{"compound": "SbSI", "space_group": "Pnma", "expt.": "optical gap 1.95 eV (paraelectric, 300 K, optical absorption edge)", "method": "GW (G0W0 from PBEsol)", "computed band gap [eV]": 2.2}
{"compound": "cotunnite-type CaH2", "system": "(010) surface plane, 3.5-Å-thick slab", "method": "PBE0@PBE", "computed band gap [eV]": 5.3}
{"compound": "GeSiO4", "space_group": "C2221", "system": "(110) surface, 10.2 Å film", "method": "GGA-PBE", "remark": "doubtful: a label or description may not fit the structure that was computed", "computed band gap [eV]": 3.8}
{"compound": "monoclinic SnPbSeS", "space_group": "C2", "method": "LDA", "computed band gap [eV]": 0.0}
{"compound": "hexagonal LaCl3", "system": "(0001) surface plane, 8.8-Å-thick slab", "expt.": "bulk LaCl3 (P63/m): band gap 7.0 eV", "method": "GGA-PBE", "computed band gap [eV]": 3.6}
{"compound": "Hf2TiSnS8", "space_group": "Pm", "method": "HSE03", "computed band gap [eV]": 0.8}
{"compound": "monoclinic SnZnAsP", "space_group": "Cc", "system": "(010) surface plane, 12.2-Å-thick slab", "method": "HSE06@PBE", "computed band gap [eV]": 1.1}
{"compound": "In4AlP3As2", "space_group": "R3m", "system": "(11-20) surface, 8.2 Å film", "method": "PW91", "computed band gap [eV]": 1.2}
{"compound": "theta-Al2O3", "system": "(100) surface plane, 5.8-Å-thick slab", "expt.": "bulk Al2O3 (θ, C2/m): band gap 7.4 eV", "method": "HSE06@PBE", "computed band gap [eV]": 6.0}
{"compound": "orthorhombic GeSc2SeTe3", "space_group": "Imm2", "system": "(010) surface plane, 14.5-Å-thick slab", "method": "GGA-PBEsol", "computed band gap [eV]": 0.3}
{"compound": "cubic GaV4S8", "space_group": "F-43m", "system": "(001) surface plane, 4.9-Å-thick slab", "expt.": "bulk GaV4S8 (F-43m): band gap 0.2 eV (single crystal, 300 K, extrapolation of the optical conductivity edge)", "method": "GGA-PBE", "computed band gap [eV]": 0.2}
{"compound": "rhombohedral AlGaO3", "space_group": "R-3", "system": "(11-20) surface plane, 9.9-Å-thick slab", "expt.": "AlGaO3 (alloy, R-3c): band gap 6.45 eV (film, XPS energy-loss onset)", "method": "PBE0@PBE", "computed band gap [eV]": 4.7}
{"compound": "CdI2-type HfS2", "expt.": "band gap 2.0 eV (1T layered)", "method": "PBE0@PBE", "computed band gap [eV]": 2.4}
{"compound": "orthorhombic Al2GaPAs2", "space_group": "Imm2", "system": "(010) surface plane, 12.0-Å-thick slab", "method": "HSE06@PBE", "computed band gap [eV]": 1.8}
{"compound": "α-GaLiO2", "expt.": "GaLiO2 (orthorhombic, Pna21): band gap 5.6 eV", "method": "HSE06@PBE", "computed band gap [eV]": 6.2}
{"compound": "HfGeO4", "space_group": "Cmmm", "system": "(010) surface, 10.0 Å film", "method": "HSE06@PBE", "computed band gap [eV]": 2.5}
{"compound": "rock-salt PbTe", "system": "(001) surface plane, 12.9-Å-thick slab", "expt.": "bulk PbTe (rock salt, Fm-3m): band gap 0.32 eV (300 K, earlier experiment)", "method": "HSE", "computed band gap [eV]": 1.5}
{"compound": "trigonal GeSSe", "space_group": "P3m1", "system": "two-dimensional structure, layer count 1", "method": "HSEsol", "computed band gap [eV]": 0.7}
{"compound": "PtNiGeSi", "space_group": "P4mm", "method": "LDA", "computed band gap [eV]": 0.0}
{"compound": "tetragonal ordered Zr0.5Ti0.5O2", "space_group": "I4_1/a", "expt.": "Zr0.5Ti0.5O2 (alloy, Pbcn): band gap 3.65 eV (diffuse reflectance at room temperature)", "method": "mBJ", "computed band gap [eV]": 4.1}
{"compound": "orthorhombic HgPb3SeTe3", "space_group": "Amm2", "method": "revPBE", "remark": "doubtful: so small a gap may close between the k-points", "computed band gap [eV]": 0.1}
{"compound": "hexagonal Re2N", "space_group": "P6_3/mmc", "system": "(10-10) surface plane, 9.8-Å-thick slab", "method": "GGA-PBE", "computed band gap [eV]": 0.0}
{"compound": "Be2SeS", "space_group": "P-4m2", "method": "PW91", "computed band gap [eV]": 2.5}
{"compound": "TaRe2", "space_group": "I4/mmm", "method": "GGA-PBE", "computed band gap [eV]": 0.0}
{"compound": "orthorhombic SnCd2O4", "space_group": "Pbam", "method": "HSE06@PBE", "computed band gap [eV]": 1.8}
{"compound": "rhombohedral Li2HCl", "space_group": "R-3m", "system": "(11-20) surface plane, 8.3-Å-thick slab", "method": "GGA-PBE", "computed band gap [eV]": 3.6}
{"compound": "tetragonal GaInCd2Sc2C4", "space_group": "I-42m", "method": "GW (G0W0 from PBE)", "computed band gap [eV]": 0.7}
{"compound": "orthorhombic TiZrPb2O6", "space_group": "Amm2", "system": "(010) surface plane, 4.0-Å-thick slab", "method": "GGA-PBEsol", "computed band gap [eV]": 1.3}
{"compound": "cubic Ti2SrBaO6", "space_group": "Fm-3m", "expt.": "Ba0.5Sr0.5TiO3 (alloy, Pm-3m): optical gap 3.2 eV (film, spin-coated at 8000 rpm on Si, annealed at 850 C, Tauc plot from reflectance)", "method": "SCAN", "computed band gap [eV]": 2.3}
{"compound": "MgLu2S4 thiospinel", "method": "mBJ", "computed band gap [eV]": 3.2}
{"compound": "trigonal TiHf2CN2", "space_group": "P-3m1", "system": "(10-10) surface plane, 8.3-Å-thick slab", "method": "MS2", "computed band gap [eV]": 0.0}
{"compound": "LaAlGe", "space_group": "I41md", "system": "(110) surface, 7.6 Å film", "expt.": "bulk LaAlGe (I41md): band gap 0 eV (a metal, no gap)", "method": "LDA", "computed band gap [eV]": 0.0}